formula & symmetry & system & method & remark & result & experiment \\
\hline
MnTeMoO$_{6}$ & - & chlorine-on-oxygen substitution (ClO) (3-fold site) in a sheet, 1/24 substitution & HSE06 & not the ground state; doubtful & computed maximum gap around the Fermi energy 1.628 eV & - \\
MgCd$_{3}$Zn$_{2}$O$_{6}$ & #6 & - & HISS & - & computed maximum gap around the Fermi energy 2.442 eV; computed gap between the highest occupied and lowest unoccupied levels 2.442 eV & - \\
orthorhombic perovskite yttrium orthoscandate & - & rhenium-on-scandium substitution (ReSc), 1/8 substitution & PBEsol & - & computed maximum gap around the Fermi energy 2.251 eV; computed gap between the highest occupied and lowest unoccupied levels 0.286 eV & YScO3 (amorphous): band gap 6.0 eV (film) \\
Mg$_{3}$Al$_{2}$Se$_{6}$ & #146 & zinc-on-magnesium substitution (ZnMg), 1/9 substitution & HSE06 & - & computed maximum gap around the Fermi energy 3.124 eV; computed gap between the highest occupied and lowest unoccupied levels 3.124 eV & - \\
Ga$_{3}$Al$_{5}$As$_{8}$ & #8 & neutral antisite arsenic on the gallium sublattice (AsGa) (site 2 of 2), periodic cell with 64 atoms & HSE06 & doubtful & computed maximum gap around the Fermi energy 0.847 eV & - \\
Hg$_{2}$SiTe$_{4}$ & #121 & - & r2SCAN & - & computed maximum gap around the Fermi energy 1.027 eV; computed gap between the highest occupied and lowest unoccupied levels 1.027 eV & - \\
MgLa2TiO6 & P21/c & - & HSE06 & - & computed maximum gap around the Fermi energy 5.008 eV; computed gap between the highest occupied and lowest unoccupied levels 5.008 eV & - \\
KAgCdSe$_{2}$ & #2 & - & r2SCAN & - & computed maximum gap around the Fermi energy 1.996 eV; computed gap between the highest occupied and lowest unoccupied levels 1.996 eV & - \\
In4Al4As5Sb3 & Cm & - & HSE06 & - & computed maximum gap around the Fermi energy 0.728 eV; computed gap between the highest occupied and lowest unoccupied levels 0.728 eV & - \\
CdZn$_{5}$SeTe$_{5}$ & #156 & neutral fluorine interstitial ($\mathrm{F_{i}}$), periodic cell with 36 atoms & r2SCAN & - & computed maximum gap around the Fermi energy 1.749 eV; computed gap between the highest occupied and lowest unoccupied levels 0.000 eV & - \\
ZnO (zinc monoxide) & #156 & neutral oxygen vacancy (VO) (site 1 of 6), periodic cell with 36 atoms & r2SCAN+D3(BJ)-ATM & - & computed maximum gap around the Fermi energy 1.514 eV; computed gap between the highest occupied and lowest unoccupied levels 1.514 eV & undoped ZnO (P63mc): band gap 3.4 eV \\
Ga$_{6}$AlAs$_{4}$Sb$_{3}$ & #1 & - & r2SCAN & - & computed maximum gap around the Fermi energy 0.659 eV; computed gap between the highest occupied and lowest unoccupied levels 0.659 eV & - \\
NaAlP2S6 & Fdd2 & - & r2SCAN-L & - & computed maximum gap around the Fermi energy 2.878 eV; computed gap between the highest occupied and lowest unoccupied levels 2.878 eV & - \\
YGa$_{2}$AlN$_{4}$ & #25 & neutral antisite yttrium on the gallium sublattice (YGa), periodic cell with 32 atoms & HSE06 & - & computed maximum gap around the Fermi energy 3.011 eV; computed gap between the highest occupied and lowest unoccupied levels 3.011 eV & - \\
K2HfH6 & P-62m & Rb substituting for K, 25% Rb & HSE06 & - & computed maximum gap around the Fermi energy 4.799 eV; computed gap between the highest occupied and lowest unoccupied levels 4.799 eV & - \\
MgZn4S4Se & Imm2 & - & DD-r2SCANH & - & computed maximum gap around the Fermi energy 3.783 eV; computed gap between the highest occupied and lowest unoccupied levels 3.783 eV & - \\
SnGe3O8 & C2/m & - & r2SCAN & - & computed maximum gap around the Fermi energy 2.122 eV; computed gap between the highest occupied and lowest unoccupied levels 2.122 eV & - \\
MgCd$_{3}$Te$_{4}$ & #38 & - & PBEsol & - & computed maximum gap around the Fermi energy 0.982 eV; computed gap between the highest occupied and lowest unoccupied levels 0.982 eV & - \\
CsLaCdTe3 & Cmcm & neutral La vacancy, 36-atom cell & rSCAN & - & computed maximum gap around the Fermi energy 0.570 eV; computed gap between the highest occupied and lowest unoccupied levels 0.041 eV & - \\
Y$_{2}$ScN$_{3}$ & #36 & neutral yttrium vacancy (VY), periodic cell with 36 atoms & PBEsol & - & computed maximum gap around the Fermi energy 1.200 eV; computed gap between the highest occupied and lowest unoccupied levels 0.000 eV & - \\
GeSb$_{2}$Te$_{4}$ (GST-124) & #160 & - & HSE06 & - & computed maximum gap around the Fermi energy 0.416 eV; computed gap between the highest occupied and lowest unoccupied levels 0.416 eV & - \\
H6CdI2C2N2O2 & P-1 & Ge substituting for C, 1 in 4 & rev-vdW-DF2 & - & computed maximum gap around the Fermi energy 2.897 eV; computed gap between the highest occupied and lowest unoccupied levels 2.897 eV & - \\
MnZnF$_{4}$ & #30 & - & r2SCAN & not the ground state & computed maximum gap around the Fermi energy 1.933 eV; computed gap between the highest occupied and lowest unoccupied levels 1.933 eV & - \\
InAl$_{5}$N$_{5}$P & #8 & neutral hydrogen interstitial ($\mathrm{H_{i}}$), periodic cell with 36 atoms & r2SCAN+SOC & - & computed maximum gap around the Fermi energy 0.895 eV; computed gap between the highest occupied and lowest unoccupied levels 0.000 eV & - \\
Y2CI2 & R-3m & N substituting for C, 1 in 7 & r2SCAN+rVV10 & - & computed maximum gap around the Fermi energy 0.797 eV; computed gap between the highest occupied and lowest unoccupied levels 0.000 eV & - \\
Cd$_{3}$ZnSe$_{2}$Te$_{2}$ & #160 & neutral selenium vacancy (VSe) (site 1 of 2), periodic cell with 32 atoms & r2SCAN & - & computed maximum gap around the Fermi energy 0.681 eV; computed gap between the highest occupied and lowest unoccupied levels 0.681 eV & - \\
InAlN2 & Pm & P substituting for N (site 3 of 8), 1 in 16 & r2SCAN & - & computed maximum gap around the Fermi energy 1.473 eV; computed gap between the highest occupied and lowest unoccupied levels 1.473 eV & Al0.5In0.5N (alloy, wurtzite, P63mc): optical gap 2.56 eV (film, sputtered on sapphire, degenerate n-type 10^20-10^21 cm-3, Burstein-Moss shifted) \\
ScBr3 & - & Se substituting for Br in a sheet, 16.7% Se & HSE06 & - & computed maximum gap around the Fermi energy 1.981 eV; computed gap between the highest occupied and lowest unoccupied levels 1.757 eV; net spin magnetisation per cell 1 μ_B; largest atomic spin magnetic moment 0.657 μ_B & - \\
Tl$_{3}$PO$_{4}$ (trithallium phosphate) & #173 & lead-on-thallium substitution (PbTl), 8.33% Pb-doped & HSE06 & - & computed maximum gap around the Fermi energy 3.171 eV; computed gap between the highest occupied and lowest unoccupied levels 0.000 eV & - \\
AgTlSnF6 & P312 & - & HSE12 & - & computed maximum gap around the Fermi energy 5.017 eV; computed gap between the highest occupied and lowest unoccupied levels 5.017 eV & - \\
Y$_{2}$OS$_{2}$ & #14 & phosphorus-on-sulfur substitution (PS) (5-fold site), 1/16 substitution & r2SCAN & - & computed maximum gap around the Fermi energy 1.569 eV; computed gap between the highest occupied and lowest unoccupied levels 0.929 eV & - \\
TaSe2H & R3m & neutral Ta vacancy, 28-atom cell & HSE06+D3(BJ) & doubtful: the moment doesn't fit the electron count, so bands are partly filled on this k-mesh & computed maximum gap around the Fermi energy 1.193 eV; computed gap between the highest occupied and lowest unoccupied levels 0.000 eV; net spin magnetisation per cell 0.750 μ_B; largest atomic spin magnetic moment 0.410 μ_B & - \\